Computed values

* rock-salt yttrium mononitride (Fm-3m, #225), biaxially strained by +1.5% in the (001) plane: MVS calculated band gap 0.6 eV; vs observed: unstrained YN (Fm-3m): band gap = 1.5 eV
* Rh4Ni (I4/m), at 2.5 GPa: SG4 mean density of states in a window of roughly ±0.2 eV centred on E_F 1.469 states/eV per atom
* RuRhZnSn intermetallic (F-43m, #216): hybrid DFT (HSE06) heat of formation -0.5 eV/atom
* AgGa4AlTe8 (silver gallium aluminum telluride) (P-42m, #111): DFT (PBEsol) (remark: without LO-TO splitting) highest Γ-point phonon frequency 310 cm⁻¹
* ZrMn2B4 (zirconium manganese boride) (Imm2, #44): DFT (PBEsol) (remark: doubtful: it relaxed to a cell whose proportions differ from the given one's by over 8%) net magnetic moment μ 0.4 μB/atom
* TiRh4Zn2Ge (titanium rhodium zinc germanide) (P4/mmm, #123): PET-OMat-S (machine-learned potential) compression modulus 186 GPa
* In3AlAs2Sb2 (Pmm2, #25): PET-OMAD-S (machine-learned potential) V/N 30 A^3/atom
* sodium metaaluminate (I-42d, #122): hybrid DFT (HSE06) calculated minimum direct band gap 6.010 eV
* roquesite (copper indium sulfide), biaxially strained by +1.5% in the (001) plane: SOGGA V/N 21 A^3/atom; vs observed: unstrained CuInS2 (I-42d): volume = 21.04 Å³/atom (diffraction)
* In3AlPSb3 (R3m, #160), at the lattice parameters of Ga3AlPSb3: DFT (r2SCAN) mean nearest-neighbour (NN) spacing 2.534 angstrom, mean bond length between the In site and its 4 nearest neighbours 2.629 angstrom
* Rb3TlCl4 (rubidium thallium chloride) (I4/mmm, #139), biaxially strained by -3% in the (100) plane: DFT (PBEsol) one-third of the trace of the high-frequency dielectric tensor 2.983, static refractive index n(0) averaged over directions 1.727
* Sn2Bi2Te2S3 (Cm, #8): DFT (r2SCAN) harmonic average of the effective mass of holes over crystal directions 0.216 mₑ, largest normal-mode wavenumber at the simulation cell's Brillouin-zone center 239.1 cm⁻¹
* CaSnS3 (calcium tin sulfide) (R-3c, #167): DFT-LDA (remark: doubtful: it includes the strain energy of another functional's geometry) heat of formation -1.0 eV/atom
* Au2AgSn intermetallic (I-4m2, #119): DFT (PBEsol) minimum optical phonon frequency ω_min at the Γ point (imaginary modes negative) 68.68 cm⁻¹, phonon-induced electrical resistivity parallel to the basal plane at room temperature 10.11 μΩ cm, phonon-limited resistivity along the c axis at room temperature 19.18 μΩ cm, electron-phonon coupling strength λ 0.385, mean free path l_e of conduction electrons at room temperature 11.44 nm
* MgScRh (P-62m): MACE-MPA-0 (machine-learned potential) minimum optical phonon frequency ω_min at the Γ point (imaginary modes negative) 65.94 cm⁻¹
* Al7P4As3 (R3, #146): SevenNet-l3i5 (machine-learned potential) compression modulus 80 GPa
* Ta3Zr2CN4 (P3m1, #156), at the lattice parameters of Ta3Nb2CN4: hybrid DFT (HSE06) calculated band gap 0.0 eV
* InZnF3 (indium zinc fluoride) (Pm-3m, #221): DFT (r2SCAN) calculated band gap 3.0 eV
* Mg2GaPN4 (Pmn21, #31), +1.6% biaxial (001) strain at constant perpendicular cell length: M05 calculated minimum direct band gap 4.978 eV
* SnZn4Se5 (tin zinc selenide) (Imm2, #44): PET-OMat-S (machine-learned potential) minimum optical phonon frequency ω_min at the Γ point (imaginary modes negative) 27.02 cm⁻¹
* OsGe (osmium germanide) (P213, #198): SOGGA11-X calculated band gap 2.6 eV
* K2TeCl4 (I4/mmm, #139): vdW-DF2 minimum optical phonon frequency ω_min at the Γ point (imaginary modes negative) 55.56 cm⁻¹
* W2Mo2Ge3Si5 (P4mm, #99): DFT (r2SCAN) V/N 14 A^3/atom
* Ba2MgIn3 intermetallic (Cm, #8), biaxially strained by +0.75% in the (001) plane: SevenNet-l3i5 (machine-learned potential) minimum optical phonon frequency ω_min at the Γ point (imaginary modes negative) 45.78 cm⁻¹
* LaAl intermetallic (Pm-3m, #221), at the lattice parameters of YAl: DFT (r2SCAN) mean nearest-neighbour (NN) spacing 3.119 angstrom, mean bond length between the La site and its 8 nearest neighbours 3.119 angstrom
* NaAgHgGeSSe3 (P1, #1), biaxially strained by -2% in the (010) plane: DSH+SOC calculated minimum direct band gap 1.616 eV
* MgCdGa4O8 (magnesium cadmium gallium oxide) (F-43m, #216): vdW-DF3-opt2 calculated minimum direct band gap 2.353 eV
* MgYAu2Ga2 intermetallic (P-3m1, #164): r2SCAN+rVV10 V/N 19 A^3/atom
* tetragonal lanthanum vanadate: DFT (PBEsol) c44 34.36 GPa, largest normal-mode wavenumber at the simulation cell's Brillouin-zone center 869.0 cm⁻¹, Poisson's ratio from the Hill-averaged bulk and shear moduli 0.364, polycrystalline longitudinal sound velocity 5.884 km/s, polycrystalline shear wave velocity 2.721 km/s, Debye temperature from elastic constants 370.6 K
* Mg6AgGa intermetallic (I4/mmm, #139): DFT (PBEsol) intrinsic resistivity at 300 K 8 μΩ cm
* FeHfF6 (iron hafnium fluoride) (R-3m, #166): PET-OMat-S (machine-learned potential) minimum optical phonon frequency ω_min at the Γ point (imaginary modes negative) 23.89 cm⁻¹
* Ga7P3As2Sb2 (R3m, #160): DFT (r2SCAN) minimum optical phonon frequency ω_min at the Γ point (imaginary modes negative) 34.13 cm⁻¹